DFT results

With r2SCAN+D4, we obtain for Bi3SbSe3Te3 (space group #160) an electron effective mass of 0.19 m_e.
Calculations on CoLuMnO4 (space group #160) (under biaxial strain of -3% in the (0001) plane) with PET-OMat-S (machine-learned potential) yield a mean atomic volume of 12.0 A^3/atom.
Calculations on Al3Ga2N6Y (space group #156) (under biaxial strain of -1.2% in the (0001) plane) with PBEsol yield a mean atomic volume of 9.4 A^3/atom.
With PBE, we obtain for GeO8SiZr2 (space group #82) (under biaxial strain of -1% in the (001) plane) a strain energy of 2.923 meV/atom and a half-trace of the in-plane stress tensor (compression negative) of -4.554 GPa.
Calculations on cubic Na3SbSe4 (under biaxial strain of -1.2% in the (001) plane) with HSE06 yield a computed E_g^dir of 1.805 eV.
With PBEsol, we obtain for a sheet of MoS2 (on the lattice of MoSe2) a mean nearest-neighbour (NN) spacing of 2.421 Å, a thickness between the outermost atoms of 3.034 Å and a S-site bond length averaged over the 3 nearest neighbours of 2.421 Å.
Calculations on B3Al2Sb5 (space group C2) with PBEsol yield an electron effective mass of 0.30 m_e.
With HSEsol, we obtain for SeTe3Zn4 (space group #156) a computed E_g^dir of 1.398 eV.
Calculations on CGe (space group #6) (+1% uniaxial deformation along [100]) with PBE yield a D(E) averaged from about 0.4 eV below to about 0.4 eV above E_F of 0.241 states/eV per atom, a strain energy of 0.655 meV/atom and a uniaxial stress (+ tensile, − compressive) of 1.856 GPa.
With MACE-MPA-0 (machine-learned potential), we obtain for Ge7Si (space group #156) a heat of formation of 0.01 eV per atom.
With WC, we obtain for GaIn3PSb3 (space group #25) (remark: doubtful: it includes the strain energy of another functional's geometry) a heat of formation of -0.06 eV per atom.
Calculations on an isolated sheet of ClGa2N with HSE06@PBE yield an ionization potential (IP) of 6.35 eV.
Calculations on N6NbTa5 (space group #25) with PET-OMAD-S (machine-learned potential) (remark: without LO-TO splitting) yield an ω_max(Γ) of 597 cm⁻¹.
With r2SCAN, we obtain for Cl8Li6Mn (space group #225) a largest single-site spin moment (m_max) of 4.511 μ_B.
Calculations on rock-salt NZr with MACE-MPA-0 (machine-learned potential) yield a K_0 of 250 GPa. When it is measured, the bulk modulus is 216 GPa (single crystal, from measured single-crystal elastic constants).
Calculations on h-BN (space group #194) (+2% uniaxial deformation along [0001]) with non-SCC DFTB+LJ (tight binding) (remark: doubtful) yield a directional harmonic mean hole mass ⟨1/m_h*⟩⁻¹ of 0.943 m_e.